{"compound": "SrTiNb₂O₈", "space_group": "No. 12", "method": "HSE", "computed smallest direct gap [eV]": 4.557}
{"compound": "Ga3AlPAs3", "space_group": "Pmm2", "system": "+1.5% uniaxial strain along [010]", "method": "vdW-DF3-opt1", "computed band gap [eV]": 0.73}
{"compound": "SrNi2Al9", "space_group": "P6/mmm", "method": "HSE", "formation energy [eV per atom]": -0.40}
{"compound": "V₂CPb", "space_group": "No. 194", "method": "PET-OMat-S (machine-learned potential)", "volume [Å³ per atom]": 14.5}
{"compound": "Y₃GaN", "space_group": "No. 221", "system": "ε = +1.6% along [001], all other strain components zero", "method": "GGA-PBEsol", "resistivity times mean free path, ρλ (along c) [10⁻¹⁶ Ω m²]": 22.02, "energy relative to the unstrained cell [meV/atom]": 3.291, "uniaxial stress, positive in tension [GPa]": 3.088}
{"compound": "RbKPtC₂", "space_group": "No. 156", "method": "GGA-PBEsol", "shear modulus (Hill average) [GPa]": 18.60, "Young's modulus (Hill average) [GPa]": 48.64, "elastic constant C11 [GPa]": 39.29, "elastic constant C12 [GPa]": 18.98, "elastic constant C13 [GPa]": 10.44}
{"compound": "TiIrZnAl", "space_group": "No. 216", "method": "GGA-PBEsol", "lowest optical phonon at the zone centre (negative if imaginary) [cm⁻¹]": 123.2, "birefringence (extraordinary less ordinary index)": 0.000}
{"compound": "chalcostibite CuSbS2", "space_group": "Pnma", "method": "GGA-PBEsol", "volume [Å³ per atom]": 20.0, "experimental value": "volume = 20.70 Å³/atom (diffraction)"}
{"compound": "GeBiO₂I", "space_group": "No. 107", "method": "WC", "onset of strong absorption (10 per μm) [eV]": 2.906, "reflectance at 589 nm [%]": 27.71, "refractive index at 589 nm": 3.223, "extinction coefficient at 589 nm": 0.011, "refractive index at 193 nm": 1.964, "extinction coefficient at 193 nm": 1.915}
{"compound": "Pb₂SnSSe₂", "space_group": "No. 164", "method": "HISS", "computed band gap [eV]": 0.49}
{"compound": "AgAlSnTe₄", "space_group": "No. 82", "method": "DFT-LDA", "computed band gap [eV]": 0.62}
{"compound": "CsRb₂LiF₄", "space_group": "No. 44", "method": "r²SCAN", "formation energy [eV per atom]": -2.84}
{"compound": "RhPb₂", "space_group": "No. 225", "method": "OFR2", "density of states within about 0.2 eV of the Fermi level [states/eV per atom]": 0.498, "mean Fermi velocity [10⁵ m/s]": 7.451}
{"compound": "CsAgSn₂O₃", "space_group": "No. 5", "method": "GGA-PBEsol", "computed band gap [eV]": 1.22}
{"compound": "K₂PbHfTe₄", "space_group": "No. 10", "system": "at 1.5 gigapascals", "method": "GGA-PBEsol", "lowest optical phonon at the zone centre (negative if imaginary) [cm⁻¹]": 34.33}
{"compound": "ordered Sn₀.₅Ge₀.₅P", "space_group": "No. 122", "method": "HSE", "volume [Å³ per atom]": 22.5}
{"compound": "ordered Rb₀.₅Na₀.₅O₃", "space_group": "No. 12", "method": "GGA-PBEsol", "lowest optical phonon at the zone centre (negative if imaginary) [cm⁻¹]": -84.43}
{"compound": "YTi₂N₃", "space_group": "No. 139", "system": "at 1.5 gigapascals", "method": "HSE", "computed band gap [eV]": 0.00}
{"compound": "AgGeSiAsP₂", "space_group": "No. 1", "method": "HSE", "energy of mixing from AgGeSiP3 and AgGeSiAs3 in the Cm structure [meV/atom]": 6.821}
{"compound": "half-Heusler TiIrSb", "system": "uniaxial strain ∥ [110]: +1.2%", "method": "AM05", "energy relative to the unstrained cell [meV/atom]": 1.561, "uniaxial stress, positive in tension [GPa]": 2.265}
{"compound": "Mo2RhCu", "space_group": "Pmmm", "method": "MS-PBEl", "density of states within about 0.2 eV of the Fermi level [states/eV per atom]": 0.636, "mean Fermi velocity [10⁵ m/s]": 4.685}
{"compound": "Au₆ZnCu₂", "space_group": "No. 2", "method": "GGA-PBEsol", "bulk modulus [GPa]": 164}
{"compound": "SnTe₂", "space_group": "No. 58", "method": "HSE", "volume [Å³ per atom]": 36.6}
{"compound": "CuBC4N4", "space_group": "P-43m", "system": "-4.5% uniaxial strain along [001], other dimensions held", "method": "MACE-MPA-0 (machine-learned potential)", "energy relative to the unstrained cell [meV/atom]": 8.123, "uniaxial stress, positive in tension [GPa]": -3.841}
{"compound": "K₂Tl₂Se₃S", "space_group": "No. 42", "method": "GGA-PBEsol", "remark": "doubtful", "mean electronic relative permittivity": 7.411, "long-wavelength refractive index (mean over directions)": 2.722}
{"compound": "MgCd3HgS5", "space_group": "R3m", "method": "GGA-PBEsol", "volume [Å³ per atom]": 24.4}
{"compound": "SrZnO₂", "space_group": "No. 166", "method": "rigid-ion Morse (force field)", "remark": "doubtful: it relaxed to a cell whose proportions differ from the given one's by over 8%", "elastic constant C11 [GPa]": 54.07, "elastic constant C12 [GPa]": 22.16, "elastic constant C13 [GPa]": 34.85, "elastic constant C33 [GPa]": 205.1, "elastic constant C44 [GPa]": -36.25}
{"compound": "ScGaTe3", "space_group": "Cmc21", "method": "r2SCAN+D3(BJ)", "electron effective mass [electron masses]": 0.34}
{"compound": "Ag2SnSe2Te", "space_group": "Cmc21", "method": "v2-sregTM", "computed band gap [eV]": 0.19}
{"compound": "PdAgO₂", "space_group": "No. 47", "method": "DFT-LDA", "volume [Å³ per atom]": 12.9}
{"compound": "B₄N₃As", "space_group": "No. 156", "system": "+1.2% biaxial strain parallel to (0001)", "method": "GFN1-xTB (tight binding)", "volume [Å³ per atom]": 7.9}
{"compound": "Sc₂MnRu₂Sn", "space_group": "No. 12", "method": "GGA-PBEsol", "magnetic moment [μB per atom]": 0.46}